At the r2SCAN meta-GGA level, the Al3As2P(11-20) surface (P3m1) (7.9 Å film) shows an IP of 5.8 eV.

At the r2SCAN+rVV10 level, the C3GePb3Sn(11-20) surface (P3m1) (5.9 Å film) shows a density of states N(E) averaged over approximately E_F ± 0.2 eV of 0.342 states/eV per atom.

According to optB88-vdW, a 2D sheet of MoSe4W (Pmma) (2 layers) has an IP of 5.2 eV.

According to WC, the In3NPSb(11-20) surface (P3m1) (6.1 Å film) (remark: doubtful: the gap is so narrow that the bands may be crossed or inverted) has a calculated bandgap energy of 0.1 eV.

At the DFT (PBE) level, Si3Ge5 (P-43m) shows a transverse sound velocity v_t of the polycrystalline aggregate of 3.583 km s⁻¹ and a Debye temperature (elastic) of 417.1 K.

At the HSE06 hybrid DFT level, a 2D sheet of 3R-molybdenum disulfide (4 layers) (remark: doubtful) shows an IP of 5.5 eV. In the lab, MoS2 (2H monolayer, P63/mmc) shows an ionisation energy of 6.02 eV (monolayer, UPS).

At the DFT (PBEsol) level, SrCl2 (P-62m) shows a maximum zone-centre phonon frequency ω_max of the modelled cell of 238.4 cm⁻¹.

According to SevenNet-0 (machine-learned potential), D022 TaPd3 (I4/mmm) has a ΔE_f of -0.5 eV per atom. Measurements on TaPd3 (I4/mmm) find a formation enthalpy of -0.3742 eV/atom (direct synthesis calorimetry at 1473 K).

At the AM05 level, RuCS (Pmn21) shows a density of states N(E) averaged over approximately E_F ± 0.2 eV of 0.215 states/eV per atom.

According to r2SCAN meta-GGA, the (010) surface of Pb3Se2Te (C2/m) (13.4 Å film) (remark: doubtful: it includes the strain energy of another functional's geometry) has a surface energy per unit area of 0.3 J/m².

At the r2SCAN+rVV10 level, SnGeSeTe (R3m) (remark: doubtful: it includes the strain energy of another functional's geometry) shows a ΔE_f of -0.2 eV per atom.

At the DFT (PBEsol) level, the CCr2NNb2(110) surface (P4mm) (6.4 Å film) shows a density of states N(E) averaged over approximately E_F ± 0.2 eV of 0.652 states/eV per atom.

At the DFT (PBEsol) level, the C3HfTa2(001) surface (Immm) (19.2 Å film) (remark: doubtful: it includes the strain energy of another functional's geometry) shows a surface energy per unit area of 4.0 J/m².

At the DFT-LDA level, neutral V_C in B3 titanium carbide (32-atom cell) shows a mean radial displacement of the defect's first coordination shell (positive outward) of -0.025 Å and a maximum displacement of a host atom from its unrelaxed position of 0.043 Å.

According to optB88-vdW, MoSSe2TeW (Pm) (remark: doubtful: it includes the strain energy of another functional's geometry) has a ΔE_f of -0.6 eV per atom.

According to DFT (PBE), SiTa (Fm-3m) has a lattice parameter a of 5.152 Å, a ρ_calc of 10.15 g cm⁻³, an average distance from each atom to its closest neighbor of 2.576 Å and an average bond length from Si to its 6 closest atoms of 2.576 Å.